DFT results

TiSnS<sub>2</sub>Se<sub>2</sub> [P3m1] / PBE+D3(BJ) (remark: doubtful: the gap is so narrow that the bands may be crossed or inverted) / theoretical band gap: 0.06 eV
wurtzite AlN, at 10 GPa / PW91 / theoretical band gap: 4.60 eV; vs measured: AlN (2H, P63mc) at ambient pressure: band gap 6.2 eV (300 K)
cerium lanthanum telluride (CeLaTe<sub>6</sub>), 2D slab, +1% biaxial strain in its plane / r2SCAN meta-GGA / theoretical band gap: 0.00 eV
rock-salt ScSe [Fm-3m] / DFT (PBE) / theoretical band gap: 0.00 eV
B2 NiAl [Pm-3m], -1% uniaxial strain along [110] / r²SCAN+rVV10 / theoretical band gap: 0.00 eV; vs measured: unstrained NiAl (CsCl structure, Pm-3m): band gap 0 eV (metallic, no gap)
ST12 C / GW (G0W0 from PBE) / theoretical band gap: 6.34 eV; vs measured: C (diamond, Fd-3m): band gap 5.4 eV (0 K)
WMoSeSTe<sub>2</sub> [P3m1] / rev-vdW-DF2 / theoretical band gap: 0.52 eV
cadmium indium oxide (Cd<sub>2</sub>In<sub>2</sub>O<sub>5</sub>) [P-3m1], at 4 GPa / PBE0@PBE / theoretical band gap: 2.25 eV
TiTaAl<sub>6</sub> intermetallic [C2/m], +2% biaxial strain in the (001) plane, other dimensions held / DFT (PBEsol) / theoretical band gap: 0.00 eV
Al<sub>2</sub>SeS, 2D slab / WC / theoretical band gap: 2.01 eV
MgSnO2 [P4/nmm] / r2SCAN meta-GGA / theoretical band gap: 2.24 eV
Cu2InAlO4 [P-3m1] / DFT (PBE) / theoretical band gap: 0.71 eV
SiO<sub>2</sub> [P2<sub>1</sub>3] / PBE0@PBE / theoretical band gap: 8.17 eV; vs measured: SiO2 (amorphous, fused silica): band gap 9.0 eV (298 K)
TaVN2 [P-6m2], at 3 GPa / r2SCAN meta-GGA / theoretical band gap: 0.00 eV
potassium lanthanum titanium oxide (KLaTi<sub>2</sub>O<sub>6</sub>) [Amm2], at 4 GPa / PBE0 / theoretical band gap: 4.03 eV
ZnHgS2 [P-4m2] / HSE06 hybrid DFT / theoretical band gap: 1.64 eV
BP [Fmm2] / r²SCAN+rVV10 / theoretical band gap: 0.27 eV; vs measured: BP (F-43m): band gap 2.1 eV
TiMoS4 [Pm] / HSE03 / theoretical band gap: 0.00 eV
YOI [P4/nmm], on the lattice of LaOI / HSE06@PBE / theoretical band gap: 4.43 eV
HfSiC2 [P3m1] / SCAN / theoretical band gap: 1.24 eV
sodium iron oxide (Na<sub>4</sub>FeO<sub>3</sub>) [Cc] / HSE06 hybrid DFT / theoretical band gap: 1.90 eV
zirconium titanium nitride (ZrTi<sub>3</sub>N<sub>4</sub>) [Pm-3m], -2% uniaxial strain along [001] / LDA (VWN) / theoretical band gap: 0.00 eV
GaAl<sub>2</sub> intermetallic [I4/mmm] / DFT (PBE) / theoretical band gap: 0.00 eV
Ga2AlAs3 [P3m1], -1.5% biaxial strain in the (0001) plane / WC / theoretical band gap: 0.70 eV
tungsten selenide (WSe<sub>2</sub>) [Pa-3] / rev-vdW-DF2 / theoretical band gap: 0.00 eV; vs measured: WSe2 (phase not stated): band gap 1.2 eV (indirect, bulk, p-type)
lithium ruthenium nitride (LiRuN) [P6<sub>3</sub>mc], +2.4% biaxial strain in the (0001) plane / DFT-LDA / theoretical band gap: 0.34 eV
LuYZrTa [Pmm2], at 8 GPa / DFT (PBEsol) / theoretical band gap: 0.00 eV
YAgOS [I-4m2], at 6 GPa / LAK / theoretical band gap: 0.80 eV
indium aluminum nitride (InAl<sub>5</sub>N<sub>6</sub>) [Cm] / DFT (PBEsol) / theoretical band gap: 2.61 eV
α-Si<sub>3</sub>N<sub>4</sub>, +3% biaxial strain in the (0001) plane / r²SCAN0 / theoretical band gap: 6.65 eV; vs measured: unstrained Si3N4 (P31c): optical gap 5.6 eV (powder, diffuse reflectance edge)
CuGaPCl [I212121] / GLLB-SC / theoretical band gap: 2.08 eV
MoSeTe [P-6m2], +1.5% shear strain between [11-20] and [0001] / HSE06@PBE / theoretical band gap: 0.80 eV